Calculated properties

| formula | space group | case | measured | method | remark | theoretical band gap [eV] |
|---|---|---|---|---|---|---|
| InGeTe2 | R-3m | under biaxial strain of +1.5% in the (0001) plane | - | HSE06 | - | 0.00 |
| ordered CdS0.5Te0.5 | P3m1 | - | - | TASK | - | 1.33 |
| ordered Ga0.6Al0.4As0.6P0.4 | Cm | - | - | evGW0@r2SCAN | - | 2.00 |
| Mo2NbHf | Pm | - | - | HSE06 | - | 0.00 |
| Hf2CsN3 | P-3m1 | - | - | HSE06 | - | 2.02 |
| CsC2O2 | C2/m | ε_[010] = +2.4%, uniaxial | - | GLLB-SC | - | 4.61 |
| BNbO4 | F-43m | +2% biaxial strain in the (001) plane, other dimensions held | - | HSEsol | - | 5.77 |
| SnZnSe2 | P63mc | - | - | PBE0 | - | 1.32 |
| Ta2VC | P63/mmc | - | - | vdW-DF-cx | - | 0.00 |
| Ni4LaSr | F-43m | - | - | HSE06 | - | 0.00 |
| AlYF6 | Fm-3m | under biaxial strain of -3% in the (001) plane | - | BLYP | - | 7.43 |
| In3Ir3ZrHf2Mg3 | Imm2 | - | - | PBEsol | - | 0.77 |
| ordered Ta0.2Nb0.8 | I4/m | - | - | WC | - | 0.00 |
| GaNi2Hf3 | P4/mmm | - | - | HSE06 | - | 0.00 |
| CaMn3O6 | R3 | - | - | TPSS | - | 1.03 |
| Cd2ZnSe3 | I-4m2 | at 1.5 GPa | Cd2ZnSe3 (alloy, P63mc) at ambient pressure: band gap = 1.99 eV (295 K, photoluminescence) | HSE06 | - | 1.76 |
| InCa2KCl6 | R3 | in the unit cell of KCa2InBr6 | - | LDA | - | 3.80 |
| Mo2ScSi2 | P4/mbm | - | - | r2SCAN | - | 0.00 |
| SnTlAgCl6 | P312 | - | - | DD-r2SCANH | - | 4.42 |
| HfTiSb | I4mm | - | - | r2SCAN | - | 0.00 |
| Sc2Se3 | Pnma | (001) plane strained biaxially by +4.5%, remaining dimensions unchanged | unstrained Sc2Se3 (Fddd): band gap = 2.13 eV | r2SCAN | - | 0.76 |
| AuRbS | Cmcm | - | - | PBEsol | - | 1.82 |
| stannite SnMnCu2Se4 | - | - | SnMnCu2Se4 (kesterite, I-4): band gap = 0.88 eV (direct) | r2SCAN+rVV10 | - | 0.00 |
| TaHfTiGe6 | P2 | at 3 gigapascals | - | HSE06 | - | 0.00 |
| Sr4NaB3N6 | Im-3m | in the unit cell of NaBa4B3N6 | - | PBEsol | - | 1.58 |
| VZrI6 | P-31m | - | - | HSE06+D3(BJ) | not the ground state | 1.57 |
| ordered ZnS0.5Se0.5 | P-4m2 | - | - | HSE06 | - | 2.68 |
| Mo2ZrN | P4/nmm | - | - | PBEsol | - | 0.00 |
| beta-TaNO | P2_1/c | - | band gap = 2.29 eV | LDA | - | 1.80 |
| InLiMg2S4 | I-42m | - | - | LDA+SOC | - | 2.49 |
| BiCdCs | P4/nmm | +1.8% [100]/[001] shear strain | - | r2SCAN+SOC | - | 0.00 |
| Sc2CuLiSe4 | I-42m | - | - | HSE06 | - | 2.65 |